Computed values

orthorhombic TiPtSi₂ in Pmmm, -3% uniaxial strain along [010] | r2SCAN | mean atomic volume: 14 Å3/atom
trigonal HgMn₃Se₃Te in P3m1, spins alternating (11-20) planes | HSE06 | largest single-site spin moment (m_max): 4.479 Bohr magnetons
tetragonal FeCoIn in I4mm | PBEsol | Poisson's ratio (Hill): 0.318 | longitudinal sound velocity v_l (polycrystalline): 4.923 km/s | polycrystalline transverse sound velocity: 2.546 km/s | elastic Debye temperature θ_D: 353.8 K
monoclinic VMoPd₁₀ in C2/m | r2SCAN | ρ_calc: 11.28 g/cc | average nearest-neighbour interatomic distance: 2.711 Å | unit-cell parameter a: 7.826 Å | cell parameter along the b axis: 7.828 Å | unit-cell parameter c: 6.139 Å | angle β between the conventional lattice vectors a and c: 108.6 deg
C10H8N2S2 in P21/c, at 3 GPa | r2SCAN+D3(BJ) | mean atomic volume: 9 Å3/atom [experimental value: C10H8N2S2 (P21/c) at ambient pressure: volume 10.94 Å³/atom (153 K, diffraction)]
orthorhombic Mg₂Ni₂Al in Immm, +4.5% shear strain between [001] and [100] | LDA | near-Fermi-level density of states (DOS, window half-width ≈ 0.2 eV): 0.434 states/eV per atom
tetragonal Sc₄CoCu₃ in P4/mmm | HSE06 | near-Fermi-level density of states (DOS, window half-width ≈ 0.2 eV): 0.539 states/eV per atom | spin polarisation of the electronic states near the Fermi level: 10.13 % | shear modulus (VRH average): 45.28 GPa | Hill-averaged Young's modulus: 115.7 GPa | C11: 140.3 GPa | C12: 64.13 GPa
Hf2TiW3C2 in P3m1 | OFR2 | formation enthalpy: -0.1 eV per atom
orthorhombic Cr₃GeP in Cmcm | SevenNet-0 (machine-learned potential) | mean atomic volume: 14 Å3/atom
monoclinic Si₃TeO₈ in C2 | SCAN+rVV10 (remark: doubtful) | m_h* (harmonic average over directions): 2.607 m0
monoclinic Sn₃Pb₅O₈ in Cm | r2SCAN (remark: doubtful) | m_h* (harmonic average over directions): 2.632 m0
BeCdHgS3 in Cm | GLLB-SC | m_h* (harmonic average over directions): 0.454 m0
USrO4 in R-3m | mBEEF (remark: doubtful) | electron band mass: 3.79 m0
trigonal MgCu₅S₅Se in P3m1, -0.75% biaxial strain in the (0001) plane | PBEsol | mean atomic volume: 18 Å3/atom
monoclinic Y₃ScGeBiSe₂ in Pm, on the lattice of Y3ScGeBiTe2 | MS-PBEl | near-Fermi-level density of states (DOS, window half-width ≈ 0.2 eV): 0.320 states/eV per atom
trigonal Mg₃Pd₄Hg₂ in P3̄m1 | PBEsol | mean atomic volume: 17 Å3/atom
monoclinic Sc₆Zn₆SnPb₂ in C2/m, at 6 GPa | MACE-MPA-0 (machine-learned potential) | mean atomic volume: 19 Å3/atom
monoclinic Gd₂Mn₂O₇ in C2/m, -2.4% uniaxial strain along [100] | PET-OMat-S (machine-learned potential) | mean atomic volume: 15 Å3/atom
rhombohedral MgCdHg₂Te₄ in R3m | r2SCAN | bulk modulus B_0: 40 GPa
tetragonal Ir₂NiSn in P4/mmm | SevenNet-0 (machine-learned potential) | min. optical phonon freq. at Γ (imag. as negative): 64.15 1/cm
tetragonal Cr₂Pt₃Cu in P4/mmm | PBEsol | formation enthalpy: -0.2 eV per atom
monoclinic Ga₂F₃ in C2/m, at 4 GPa | r2SCAN | calculated bandgap energy: 2.1 eV
rhombohedral CaFeBi₂O₆ in R3 | PBEsol | magnetic moment per atom: 0.2 Bohr magnetons per atom
rhombohedral CaAl₂Bi₂ in R3̄m | HSE06 | calculated bandgap energy: 0.0 eV
Mn2CrSe4 in P-42m, on the lattice of Cu2CrSe4 | r2SCAN+rVV10 | magnetic moment per atom: 1.4 Bohr magnetons per atom
monoclinic Bi₂Si₂O₇ in C2/m | LDA | calculated bandgap energy: 2.3 eV
cubic In₂CaGe in Fm3̄m, on the lattice of Li2CaGe | PET-OMAD-S (machine-learned potential) | C11: 114.0 GPa | C12: 183.2 GPa | C44: 56.37 GPa
hexagonal V₂GaSi in P6₃/mmc | PET-OMAD-S (machine-learned potential) | bulk modulus B_0: 129 GPa
trigonal ordered Ta₀.₅Nb₀.₅S₂ in P3̄m1, +1% biaxial strain in the (0001) plane | rVV10 | mean atomic volume: 20 Å3/atom
BaBiN3 in Pm-3m, on the lattice of BaBiO3 | MACE-MPA-0 (machine-learned potential) | longitudinal sound velocity v_l (polycrystalline): 4.237 km/s | polycrystalline transverse sound velocity: 2.334 km/s | elastic Debye temperature θ_D: 299.3 K
trigonal Nb₃CoNi₂Si₃ in P3m1 | MACE-MPA-0 (machine-learned potential) | formation enthalpy: -0.2 eV per atom
tetragonal Ba₂GaO₄ in I4/mmm | PBEsol (remark: without LO-TO splitting) | highest optical phonon frequency at Γ: 503 1/cm